Within PBEsol, Pd3Fe in Pm-3m (on the lattice of Ni3Fe) is found to have a mean distance to the nearest neighbour of 2.465 Å and a mean distance from the Pd site to its 12 nearest neighbours of 2.465 Å.
In3Al2BN6 in P31m (+0.5% uniaxial strain along [0001]) was studied in PBE (remark: doubtful), where its mean electronic relative permittivity equals 7.472 and its long-wavelength refractive index (mean over directions) equals 2.733.
Within HSE06, a sheet of MoTeSe (remark: doubtful) is found to have an ionization energy of 5.19 eV.
Within LDA, In4Te2SeS in P3m1 (under biaxial strain of +1.5% in the (0001) plane) is found to have a volume of 30.5 Å³ per atom.
Janus SnSSe was studied in PET-OMAD-S+D3(BJ) (machine-learned potential), where its volume equals 22.3 Å³ per atom.
Within PBE+D3(BJ), Mo2Se3Te in P-3m1 (P-3m1 atomic arrangement with 24% mixed pairs) is found to have a formation energy of -0.57 eV per atom.
Within PBEsol, V3Li3S5Se in Cm (under biaxial strain of -1.5% in the (001) plane) is found to have a volume of 14.5 Å³ per atom.
Mg2SSe in P3m1 was studied in PBEsol, where its computed band gap equals 2.74 eV.
Within optB88-vdW, VGaMg2P4 in I-4 (under biaxial strain of +1% in the (100) plane) is found to have a volume of 22.9 Å³ per atom.
WTaS4 in P-6m2 (under biaxial strain of +1% in the (0001) plane) was studied in LDA, where its computed band gap equals 0.00 eV.
Mo5B2Si (T2) (P = 7.5 GPa) was studied in vdW-DF2, where its density of states within about 0.4 eV of the Fermi level equals 0.623 states/eV per atom.
NaCl-type InSe was studied in PBE, where its volume equals 26.0 Å³ per atom.
Within PET-OMat-S (machine-learned potential), InAgSe2 in P3m1 is found to have a shear modulus (Hill average) of 11.73 GPa, a Young's modulus (Hill average) of 32.15 GPa, an elastic constant C11 of 60.72 GPa, an elastic constant C12 of 41.45 GPa, an elastic constant C13 of 26.40 GPa and an elastic constant C33 of 64.36 GPa.
AlGa2As3 in P3m1 was studied in PBE, where its shear modulus (Hill average) equals 40.48 GPa, its Young's modulus (Hill average) equals 100.1 GPa, its elastic constant C11 equals 124.4 GPa, its elastic constant C12 equals 36.86 GPa and its elastic constant C13 equals 28.92 GPa.
Within PBEsol, GaYN2 in P3m1 (constrained to the ScGaN2 lattice) is found to have a mean distance to the nearest neighbour of 1.943 Å and a mean distance from the Y site to its 4 nearest neighbours of 2.110 Å.
CuLi2Sb in Fm-3m was studied in r2SCAN, where its volume equals 15.8 Å³ per atom.
Si3GeSn2 in I-4m2 (P = 2 GPa) was studied in PBEsol, where its lattice constant a equals 4.092 Å, its lattice constant c equals 17.40 Å, its density equals 4.494 g/cm³, its mean distance to the nearest neighbour equals 2.488 Å, its shortest distance from Ge to its first shell of neighbours equals 2.429 Å and its longest distance from Ge to its first shell of neighbours equals 2.429 Å.
Within PBE, W4BO in I-4m2 is found to have a volume of 12.7 Å³ per atom.
AgScF4 in R-3m was studied in SevenNet-0 (machine-learned potential), where its formation energy equals -2.88 eV per atom.
ZnCd3Te4 in P-43m was studied in LDA, where its shear modulus (Hill average) equals 15.65 GPa, its Young's modulus (Hill average) equals 42.48 GPa, its elastic constant C11 equals 62.25 GPa, its elastic constant C12 equals 43.03 GPa and its elastic constant C44 equals 21.71 GPa.
CoCu in P-6m2 was studied in MACE-MPA-0 (machine-learned potential), where its volume equals 11.4 Å³ per atom.
Within PBEsol, HfGeO4 in P-4m2 (P = 5 GPa) is found to have a volume of 10.1 Å³ per atom. Experiment gives HfGeO4 (I41/a) at ambient pressure a volume of 10.34 Å³/atom (diffraction).
Within HSE06@PBE, 2H-WSe2 in P6_3/mmc is found to have a computed band gap of 1.39 eV. Measurements on it find a band gap of 1.2 eV (indirect).
Within PET-OMat-S (machine-learned potential), WTaN2 in P-6 is found to have a formation energy of -0.70 eV per atom.
Within LDA (VWN), Nb4Sb2O in P-6m2 (remark: doubtful) is found to have a density of states within about 0.2 eV of the Fermi level of 0.305 states/eV per atom.
Within PBE, AlYN2 in R-3m is found to have a computed smallest direct gap of 2.120 eV.
Within PBEsol, In in Pm-3m (P = 1 GPa) is found to have a density of states within about 0.2 eV of the Fermi level of 0.554 states/eV per atom and a mean Fermi velocity of 13.22 10⁵ m/s.
Within optB88-vdW, RuZrSr2O6 in I4/m (remark: doubtful: it includes the strain energy of another functional's geometry) is found to have a formation energy of -2.95 eV per atom.
Within MACE-MPA-0 (machine-learned potential), NbTaSc2O8 in C2 (remark: without LO-TO splitting) is found to have a highest zone-center phonon of 785 cm⁻¹.
SnSi2CGe2 in Imm2 (under biaxial strain of +1.2% in the (010) plane) was studied in PET-OMAD-S (machine-learned potential), where its volume equals 19.3 Å³ per atom.
Within PET-OMAD-S (machine-learned potential), Hf2Si2PBr in P4mm is found to have a shear modulus (Hill average) of 82.53 GPa, a Young's modulus (Hill average) of 201.3 GPa, an elastic constant C11 of 208.3 GPa, an elastic constant C12 of 84.16 GPa, an elastic constant C13 of 75.20 GPa and an elastic constant C33 of 191.6 GPa.
Within LDA, AlGaSc2O6 in R3 (under biaxial strain of -1.5% in the (0001) plane) is found to have a computed band gap of 4.34 eV.